Crystal, Space group, Case, Theory, Remark, Result, experiment
tetragonal Al1 B1 Ga2 N4, P-42m, shear strain of +1.5% between the [100] and [001] directions, AM05, -, theoretical band-gap energy 3.00 eV, -
fluorite-type CuAl2, -, -, r2SCAN+SOC, -, DOS within ~0.4 eV of E_F 0.274 states/eV per atom, -
tetragonal Hf3 Pd2 Zr1, P4mm, -, GGA-PBEsol, -, "C33 172.7 GPa; C44 77.63 GPa; Drude ħω_p (rms average over x, y and z) 4.467 eV; in-plane Drude plasma frequency 4.685 eV; c-axis unscreened plasma energy 3.994 eV; direction-averaged resistivity scaling figure of merit (ρ_0λ) 12.80 10⁻¹⁶ Ω m²", -
Nb3Ru6Mn2Fe, Immm, -, HSE06, "doubtful: the average over energy may be far from the value at the Fermi level itself, and can even change the other way", DOS within ~0.4 eV of E_F 0.433 states/eV per atom, -
monoclinic Ge1 Ru5, P2/m, -, r²SCAN, -, DOS within ~0.2 eV of E_F 1.034 states/eV per atom, -
tetragonal Au1 Cu1 Pd1 Ti1, I-4m2, -, r²SCAN, -, mean atomic volume 14.8 A^3/atom, -
Zn2GeSiN4, I-42m, -, r²SCAN, -, theoretical band-gap energy 2.21 eV, -
Al1 N1, -, -, PET-OMAD-S (machine-learned potential), -, isotropic average of the lattice thermal conductivity tensor at 300 K 309.0 W m⁻¹ K⁻¹; lattice contribution to the thermal conductivity normal to the c axis at 300 K 316.6 W m⁻¹ K⁻¹; phonon thermal conductivity along the c-axis at 300 K 293.9 W m⁻¹ K⁻¹; average lattice thermal conductivity of the isotopically pure crystal at 300 K 309.4 W m⁻¹ K⁻¹, "thermal conductivity 180 W/(m K) (wurtzite, ceramic), thermal conductivity 285 W/(m K) (295 K), thermal conductivity 260 W/(m K) (substrate ceramic)"
trigonal As1 Ga1 In1 P1, P3m1, -, SevenNet-l3i5 (machine-learned potential), without LO-TO splitting, highest Γ-point phonon frequency 317 1/cm, -
trigonal Al3 Ga5 Se7 Te1, P3m1, "-2.25% biaxial strain in (0001), no Poisson relaxation", r2SCAN+D3(BJ), -, ⟨d_NN⟩ 2.442 Å; smallest first-neighbour distance of selenium 2.428 Å; d_max from Se to its first coordination shell 2.441 Å, -
monoclinic Br2 Pt1 S1, P2_1/m, "+2% biaxial strain in (100), no Poisson relaxation", LDA, -, lowest Γ-point phonon frequency excluding acoustic modes (imaginary reported as negative) 44.93 1/cm, -
rock-salt SrSe, Fm-3m, -1.2% (001) biaxial strain, r²SCAN, -, mean atomic volume 30.3 A^3/atom, unstrained SrSe (Fm-3m): volume 30.23 Å³/atom (diffraction)
tetragonal Al2 As1 Cu1 Se2, I-4m2, -, r²SCAN, without LO-TO splitting, highest Γ-point phonon frequency 406 1/cm, -
tetragonal Cl2 Cs2 I2 Pb1, I4/mmm, -, GGA-PBEsol, -, heat of formation -1.53 eV/atom, -
monoclinic Al2 Se2 Te3, Cm, -, r²SCAN, -, mean atomic volume 30.4 A^3/atom, -
trigonal Co4 Fe1 Pd1, P3m1, -, HSE06, -, net magnetic moment μ 1.91 Bohr magnetons per atom, -
Ra2CdSeO6, Fm-3m, -, GGA-PBEsol, -, Hill-averaged shear modulus G_H 57.14 GPa; E_Hill 147.7 GPa; C11 179.3 GPa; C12 88.50 GPa; C44 66.62 GPa; VRH Poisson's ratio 0.293, -
SrZnW2O8, I-4, -, SevenNet-l3i5 (machine-learned potential), without LO-TO splitting, highest Γ-point phonon frequency 866 1/cm, -
trigonal S3 Sn2 Te3 Zr1, P3m1, -, optB86b-vdW, -, mean atomic volume 27.0 A^3/atom, -
hexagonal C2 Cu1 Li1 V4, P-6m2, at the lattice parameters of V4AuCuC2, SOGGA11, -, DOS within ~0.2 eV of E_F 0.905 states/eV per atom, -
tetragonal Al1 Hf4 Ni1, I422, -, HSE06, -, mean atomic volume 19.1 A^3/atom, -
LaAlSeS, Pm, -, GGA-PBEsol, without LO-TO splitting, highest Γ-point phonon frequency 317 1/cm, -
tetragonal In1 Sc2 Zr1, P4/mmm, -, PET-OMAD-S (machine-learned potential), doubtful: it relaxed to a cell whose proportions differ from the given one's by over 8%, lowest Γ-point phonon frequency excluding acoustic modes (imaginary reported as negative) 93.50 1/cm, -
cubic Ag4 Sc3 Y1, Im-3m, -, GGA-PBEsol, -, polycrystalline P-wave velocity 4.393 km/s; isotropic aggregate V_S 2.192 km/s; Θ_D (elastic) 268.5 K, -